FePdNi$_2$ (P4/mmm, tetragonal) was studied in EAM (force field), where its cell volume per atom equals 12.3 Å³/atom.
Within PET-MAD-S 1.6 (machine-learned potential), BaAgAs (P63/mmc) is found to have a shear modulus (VRH average) of 32.80 GPa, an E$_{VRH}$ of 80.85 GPa, a stiffness matrix element C11 of 108.3 GPa, a stiffness matrix element C12 of 32.85 GPa, a stiffness matrix element C13 of 25.62 GPa and a stiffness matrix element C33 of 76.20 GPa.
A sheet of CrPI (two layers, turned 180°, P over Cr) was studied in rev-vdW-DF2, where its net magnetic moment μ equals 0.67 μB/atom.
TiMoSe$_2$S$_2$ (P3m1, trigonal) (4:4 superlattice) was studied in GFN1-xTB (tight binding) (remark: doubtful: it relaxed to a cell whose proportions differ from the given one's by over 8%), where its DOS near E$_F$ (about ±0.4 eV) equals 0.492 states/eV per atom.
Al (aluminum) was studied in EAM (force field), where its cell volume per atom equals 16.6 Å³/atom. Experiment gives it a volume of 16.41 Å³/atom (diffraction).
Within GGA-PBE, HfZrSiGeO$_8$ (P2, monoclinic) (2:2 superlattice) is found to have a directionally averaged hole effective mass (harmonic mean) of 1.516 m_0.
chalcopyrite magnesium germanium arsenide was studied in GGA-PBEsol, where its formation energy equals -0.23 eV per atom.
ScInGa$_2$O$_6$ (P$\bar{6}$m2, hexagonal) (2:2 superlattice) was studied in GGA-PBE, where its formation energy equals -2.21 eV per atom.
Within GGA-PBEsol, BaNiPdAs$_2$ (P2$_1$/m, monoclinic) (1:1 superlattice) is found to have a density of 7.325 g/cm³, a mean NN distance of 2.586 Å, a lattice parameter a of 4.273 Å, a unit-cell edge length b of 4.220 Å, a c of 11.37 Å and a conventional-cell β of 90.25 °.
Within GGA-PBEsol, A-type scandium oxide is found to have a theoretical electronic band gap of 3.44 eV. Measurements on Sc2O3 (Ia-3) find a band gap of 6.0 eV (approximate).
A free-standing 2D crystal of Ge$_2$SbScSe$_5$ (bilayer, parallel stacking, Se above subsurface Se) was studied in HSE03 (remark: doubtful: the step to a band edge, which was taken from another method's bands, may not hold here), where its theoretical electronic band gap equals 0.00 eV.
A free-standing 2D crystal of ordered In$_{0.5}$Ga$_{0.5}$S (bilayer, one layer rotated by 180°, S directly above S) was studied in PBE+D3(BJ) (remark: doubtful), where its E$_{vac}$ − E$_{CBM}$ equals 4.26 eV.
ordered ZnS$_{0.5}$Se$_{0.5}$ (P$\bar{4}$m2, tetragonal) was studied in GGA-PBEsol, where its cell volume per atom equals 20.7 Å³/atom.
Within GGA-PBE, Sc$_2$In (P6$_3$/mmc, hexagonal) is found to have a formation energy of -0.39 eV per atom.
A free-standing 2D crystal of InTe (indium monotelluride) (parallel-stacked bilayer with Te in the hollow position) was studied in PBE+D3(BJ), where its ionization energy equals 4.99 eV.
Within GGA-PBE, CoNiPd (P3m1, trigonal) is found to have a formation energy of 0.07 eV per atom.